DFT results

At the HISS level, monoclinic HgBeZn₂S₂Se₂ [P2] shows a computed Eg of 2.58 eV.
According to rSCAN, cubic SnF₃ [Fm-3m] (remark: doubtful: it includes the strain energy of another functional's geometry) has a ΔHf of -2.59 eV per atom.
According to PET-OMat-S (machine-learned potential), Ir2CuGa [Fm-3m] has a volume of 13.7 Å^3/atom.
At the PBEsol level, rhombohedral Zn₂TiSnO₆ [R3] (keeping the Zn₂HfSnO₆ lattice) shows a min. optical phonon freq. at Γ (imag. as negative) of 71.60 cm^-1.
At the r2SCAN level, rhombohedral Ga₅N₂As₃ [R3m] (remark: without LO-TO splitting) shows a highest-frequency Γ mode without LO–TO splitting of 622 cm^-1.
According to r²SCAN+rVV10, orthorhombic SrPbBr₃Cl [Pmm2] has a ΔHf of -1.98 eV per atom.
According to PBEsol, tetragonal BaInGaTe₄ [P-42m] has a Debye temperature (elastic) of 153.6 K.
At the r2SCAN level, Ba2CuZnGa2 [P-6m2] shows a ΔHf of -0.29 eV per atom.
According to PBEsol, tetragonal ScCoNiB₂ [I-4m2] (keeping the YCoNiB₂ lattice) has an out-of-plane (c-axis) ρλ product of 7.224 10⁻¹⁶ Ω m².
At the PBEsol level, orthorhombic YSO [Cmce] shows a hole effective mass mh* harmonically averaged over directions of 0.584 m0, a polycrystalline shear modulus in the Voigt-Reuss-Hill approximation of 54.98 GPa, a VRH Young's modulus of 141.6 GPa, a Poisson's ratio from the Hill-averaged bulk and shear moduli of 0.287 and a longitudinal sound velocity vl (polycrystalline) of 6.261 km/s.
According to HISS, trigonal KScS₂ [P-3m1] has an electron effective mass m* of 0.73 m0.
At the PBEsol level, cubic CaMgAgY [F-43m] (uniaxial [110] strain of +1.2%) (remark: without LO-TO splitting) shows a highest-frequency Γ mode without LO–TO splitting of 229 cm^-1.
At the PET-MAD-S 1.6 (machine-learned potential) level, rhombohedral Ga₆BAs₇ [R3m] shows a min. optical phonon freq. at Γ (imag. as negative) of 36.80 cm^-1.
According to HSEsol, tetragonal Hf₂Ti₂O [P4/mmm] (uniaxial [110] strain of +2%) has a computed Eg of 0.00 eV.
According to PBEsol, Rb2Na3LiH6 [C2] has a hole effective mass mh* harmonically averaged over directions of 1.260 m0, a polycrystalline shear modulus in the Voigt-Reuss-Hill approximation of 12.96 GPa, a VRH Young's modulus of 31.49 GPa, a max. Γ phonon freq. (computed cell) of 990.7 cm^-1, a Poisson's ratio from the Hill-averaged bulk and shear moduli of 0.214 and a longitudinal sound velocity vl (polycrystalline) of 4.134 km/s.
According to PBEsol, cubic RbBaP [F-43m] has a volume of 37.6 Å^3/atom.
According to GFN1-xTB (tight binding), cubic Ag₇Sn [Fm-3m] ((111)-plane biaxial strain: +0.5%) has an elastic strain energy of 0.533 meV atom⁻¹ and an avg. in-plane stress (+ = tension) of 0.904 GPa.
At the r²SCAN+rVV10 level, tetragonal NiCoS₂ [P-4m2] (uniaxial [100] strain of +0.5%) shows a volume of 16.2 Å^3/atom.
According to r2SCAN, trigonal Mg₂Cd₄S₃Se₃ [P3m1] has a hole effective mass mh* harmonically averaged over directions of 0.501 m0.
According to HSE06, PdAgO2 [Pmmm] (+1% biaxial strain in the (001) plane) has a volume of 13.7 Å^3/atom.
According to PBEsol, cubic antiperovskite Ca3GeO [Pm-3m] (-0.75% uniaxial strain along [001]) has a volume of 20.3 Å^3/atom. Experimentally, unstrained Ca3GeO (Pm-3m) has a volume of 21.14 Å³/atom (diffraction).
At the r2SCAN level, tetragonal ordered Mg₀.₂Zn₀.₈O [I4/mmm] shows a cell parameter a of 3.014 angstrom, a length of lattice vector c of 21.32 angstrom, a mass density of 6.273 g/cm3, a ⟨dNN⟩ of 2.120 angstrom, a d_min(O–first shell) of 2.103 angstrom and a longest O–neighbour distance in the first coordination sphere of 2.150 angstrom.
According to PBEsol, tetragonal Ti₂Nb₂Ru [I4/mmm] has an elastic modulus C33 of 265.5 GPa, an elastic modulus C44 of 56.08 GPa, a Poisson's ratio from the Hill-averaged bulk and shear moduli of 0.347, a longitudinal sound velocity vl (polycrystalline) of 5.701 km/s, a transverse sound velocity vt of the polycrystalline aggregate of 2.762 km/s and a Debye temperature (elastic) of 368.2 K.
At the r²SCAN+D3(BJ) level, Na2GaAlO4 [I-4] shows a computed smallest valence-to-conduction band gap at the same k-point of 4.432 eV.